Simulation summary

Formula & Symmetry & System & measured & Method & Remark & Maximum zone-center phonon frequency (no LO-TO splitting) [cm^-1] \\
\hline
Y2AgGa & P4/mmm & - & - & PET-OMat-S (machine-learned potential) & without LO-TO splitting & 148 \\
SnGe & P6$_3$mc & - & - & DFT (PBE) & without LO-TO splitting & 226 \\
In$_4$AlSbAs$_4$ & Cm & - & - & SevenNet-l3i5 (machine-learned potential) & without LO-TO splitting & 332 \\
GeSi$_3$ & C2 & (001) biaxial strain, ε$_∥$ = -4.5%, ε$_⊥$ = 0 & Si0.75Ge0.25 (diamond-type random alloy, Fd-3m): highest zone-centre phonon 502 cm⁻¹ (film, 300 K, Raman scattering) & GFN1-xTB (tight binding) & without LO-TO splitting & 554 \\
BPS$_4$ & I222 & (001) biaxial strain, ε$_∥$ = +3.6%, ε$_⊥$ = 0 & - & rev-vdW-DF2 & without LO-TO splitting & 683 \\
CuInSSe & Pmm2 & -1.5% strain applied along the [100] axis & - & DFT (PBEsol) & without LO-TO splitting & 287 \\
Ti2MnFe & P4/mmm & - & - & DFT (PBE) & without LO-TO splitting & 341 \\
AlB2-type NbB$_2$ & P6/mmm & +2% strain applied along the [0001] axis & - & r2SCAN meta-GGA & without LO-TO splitting & 809 \\
Si$_3$Sn & P$\bar{4}$m2 & -1.6% biaxial strain parallel to (001) & - & DFT-LDA & without LO-TO splitting & 472 \\
NaLiTaNbO6 & R3 & - & - & MACE-MPA-0 (machine-learned potential) & without LO-TO splitting & 896 \\
Ir$_2$NiSi$_6$ & Immm & - & - & MACE-MPA-0 (machine-learned potential) & without LO-TO splitting & 354 \\
delafossite AuAlO$_2$ & R$\bar{3}$m & - & - & DFT (PBE) & without LO-TO splitting & 572 \\
hexagonal close-packed Pd & - & - & - & MACE-MPA-0 (machine-learned potential) & without LO-TO splitting & 193 \\
CaPb$_3$I$_8$ & - & ultrathin sheet, ε$_{biax}$ = +1.5% in plane & - & r2SCAN+rVV10 & without LO-TO splitting & 174 \\
Cr2ZrTiN4 & Pmm2 & - & - & MACE-MPA-0 (machine-learned potential) & without LO-TO splitting & 497 \\
FePtGeSi & P2$_1$ & - & - & PET-OMat-S (machine-learned potential) & without LO-TO splitting & 398 \\
Se & P3$_1$21 & - & highest zone-centre phonon 237 cm⁻¹ (Raman-active A1 mode) & PET-OMat-S+D3(BJ) (machine-learned potential) & without LO-TO splitting & 207 \\
CdHg$_2$Zn$_2$Te$_5$ & Imm2 & ε = +2.25% along [100], all other strain components zero & - & r2SCAN meta-GGA & without LO-TO splitting & 172 \\
Cs2AgYCl6 & Fm-3m & -1% biaxial strain in the (001) plane & - & DFT (PBEsol) & without LO-TO splitting & 301 \\
Hf4Al2CN & P-3m1 & - & - & PET-OMat-S (machine-learned potential) & without LO-TO splitting & 613 \\
InAlN$_2$ & P3m1 & - & - & DFT (PBEsol) & without LO-TO splitting & 707 \\
ZnHgSeTe & P3m1 & - & - & PET-MAD-S 1.6 (machine-learned potential) & without LO-TO splitting & 203 \\
cubic SrHfO$_3$ & Pm$\bar{3}$m & under 2 GPa pressure & - & DFT (PBE) & without LO-TO splitting & 583 \\
cassiterite (SnO$_2$) & - & - & highest zone-centre phonon 776 cm⁻¹ (rutile, single crystal, B2g, Raman) & DFT (PBE) & without LO-TO splitting & 711 \\